Simulation summary

With DFT (r2SCAN), we obtain for LaFe12B6 (R-3m) a density of 7.13 g/cm³, an energy above competing phases of 78 meV/atom, a cohesive energy of 5.27 eV/atom and a states at Fermi level of 0.61 per eV per atom. With DFT (PBE), we obtain for ScAsO4 (P21/c) a calculated least direct gap of 1.77 eV. Calculations on Cs4NiO5 (P-1) with r2SCAN+U yield an energy of formation of -1.18 eV/atom. Calculations on ZrCuLi2O4 (Cccm, #66) with DFT (r2SCAN) yield a density of 4.83 g/cm³, an energy above competing phases of 34 meV/atom and a cohesive energy of 5.39 eV/atom. Calculations on Ti5Sb3 (P63/mcm) with DFT (PBE) yield a volume of 19.1 Å³/atom. In experiments on Ti5Sb3 (Pnma), the volume is 19.00 Å³/atom (diffraction). With DFT (r2SCAN), we obtain for SrRu2Sb2 (I4/mmm) a density of 7.81 g/cm³, an energy above competing phases of 48 meV/atom, a cohesive energy of 4.40 eV/atom and a states at Fermi level of 0.31 per eV per atom. With DFT (r2SCAN), we obtain for KLiN6 (C2, #5) a density of 1.81 g/cm³ and a cohesive energy of 4.05 eV/atom. Calculations on RuAlO4 (I41md, #109) with DFT (r2SCAN) yield a largest altermagnetic splitting of 0.78 eV, a mean altermagnetic splitting of 0.180 eV and a lead of the best altermagnetic order over the best other of 13.8 meV per magnetic atom. Calculations on GdKGeS4 (P21, #4) with DFT (PBE) yield an energy of formation of -1.27 eV/atom. With DFT (r2SCAN), we obtain for WCaSr2O6 (C2/m, #12) a density of 5.92 g/cm³, an energy above competing phases of 10 meV/atom and a cohesive energy of 6.12 eV/atom. Calculations on GaSiSe (R-3m) with r2SCAN+rVV10 yield a density of 4.25 g/cm³, an energy above competing phases of 4 meV/atom and a cohesive energy of 3.96 eV/atom. Calculations on AgMnAs (P63mc, #186) with DFT (r2SCAN) yield a density of 7.08 g/cm³, an energy above competing phases of 181 meV/atom and a cohesive energy of 3.11 eV/atom. With DFT (r2SCAN), we obtain for PtKSb (P213, #198) a net moment of 0.00 μB/atom. With DFT (r2SCAN), we obtain for Co3Cd2O8 (R-3m, #166) (remark: the magnetic order is undecided) a net moment of 0.23 μB/atom. Calculations on Pd2NiRb3F9 (P4/mmm, #123) with r2SCAN linear response, Monte Carlo yield a Néel temperature by linear response of 647 K. With DFT (PBEsol), we obtain for Be2Ir5MgB2 (Cmmm, #65) an energy of formation of -0.44 eV/atom. With DFT (r2SCAN), we obtain for Zn2Cd4Ca2Ba (Imma, #74) an energy of formation of -0.31 eV/atom. With a constant relaxation time in r2SCAN with spin-orbit coupling, we obtain for dicalcium plumbide (Ca2Pb) (Fm-3m, #225) (temperature: 300, doping: 20) a Seebeck coefficient with 10²⁰ electrons per cm³ at 300 K from the bands alone of -115 μV/K and a Seebeck coefficient with 10²⁰ holes per cm³ at 300 K from the bands alone of 233 μV/K. Calculations on LaZnPO (P4/nmm) with DFT (r2SCAN) yield a volume of 18.1 Å³/atom. Calculations on KAu3Zn2 (P6/mmm) with DFT (r2SCAN) yield an energy of formation of -0.29 eV/atom. With a fit to the RPA's screening (on r2SCAN's bands), we obtain for LuKP2S6 (Fdd2, #43) an inverse range of the screening of 1.17 Å⁻¹. With DFT (r2SCAN), we obtain for Ni4Sn7As6 (R-3) an energy of formation of -0.10 eV/atom. With DFT (PBEsol), we obtain for Ga2NiCo4Fe3 (R-3m, #166) a calculated band gap of 0.00 eV. Calculations on FeOCl (Pmmn) with DFT (PBE) yield a net moment of 0.00 μB/atom. With r2SCAN+rVV10, we obtain for ZrOTe (Cmcm, #63) a density of 6.21 g/cm³, an energy above competing phases of 35 meV/atom and a cohesive energy of 6.17 eV/atom. Calculations on Ta2SnCuSe4 (R3m, #160) with DFT (r2SCAN) yield a net moment of 0.00 μB/atom. Calculations on RhMg2Se4 (Imma, #74) with DFT (r2SCAN) yield a share of Se p in the states at the Fermi level of 78 %. With DFT (r2SCAN), we obtain for SnCsIO6 (P312, #149) a volume of 18.4 Å³/atom. Calculations on LiBrO3 (Pnma) with G0W0 with the Bethe-Salpeter equation (from r2SCAN) yield an energy of the lowest direct exciton by G0W0 and the Bethe-Salpeter equation of 5.47 eV and a calculated binding energy of the exciton that the optical gap counts of 1.80 eV. Calculations on InBiTe3 (R3m, #160) with r2SCAN+rVV10 yield a density of 6.49 g/cm³, an energy above competing phases of 28 meV/atom and a cohesive energy of 2.85 eV/atom. Calculations on Eu2SrCl6 (P-62m, #189) with DFT (r2SCAN) yield an energy of formation of -2.77 eV/atom. Calculations on ZnNiHf (P-62m, #189) with DFT (PBE) yield an energy of formation of -0.43 eV/atom.